Calculations on BSb (F-43m) with r2SCAN yield a calculated lowest direct bandgap of 2.830 eV.
With r2SCAN+rVV10, we obtain for Hf2SeTe3 (P3m1) (on the lattice of Mo2SeTe3) an electronic density of states near the Fermi level (within about 0.2 eV) of 0.757 states/eV per atom.
Calculations on Al$_2$GaInP$_4$ (R3m, No. 160) with PBEsol yield a calculated VBM–CBM gap of 1.2 eV.
Calculations on ordered Mg$_{0.5}$Zn$_{0.5}$O (P3m1, No. 156) with vdW-DF-cx yield an average volume per atom of 12 Å³ per atom.
Calculations on B$_2$NP (R$\bar{3}$m, No. 166) with PBEsol yield an average volume per atom of 8 Å³ per atom.
With PBE, we obtain for CGaSc$_3$ (Pm$\bar{3}$m, No. 221) an aggregate compressional wave velocity V$_P$ of 7.364 km/s, a transverse wave speed c$_T$ in a polycrystalline solid of 4.646 km/s and a Θ$_D$ (elastic) of 581.4 K.
With PET-OMAD-S (machine-learned potential), we obtain for AgBiLi$_2$ (Fm$\bar{3}$m, No. 225) (in the Li$_2$AgSn lattice) a Hill shear modulus of 16.39 GPa, an E$_{VRH}$ of 45.18 GPa, an elastic tensor component C$_{11}$ of 65.07 GPa, an elastic tensor component C$_{12}$ of 60.38 GPa, an elastic tensor component C$_{44}$ of 44.02 GPa and an isotropic Poisson ratio (VRH) of 0.378.
In experiments on unstrained AgAlO2 (Pna21), the band gap is 2.8 eV (powder). With LAK, we obtain for orthorhombic silver aluminate (+2.4% biaxial strain parallel to (010)) a calculated VBM–CBM gap of 1.5 eV.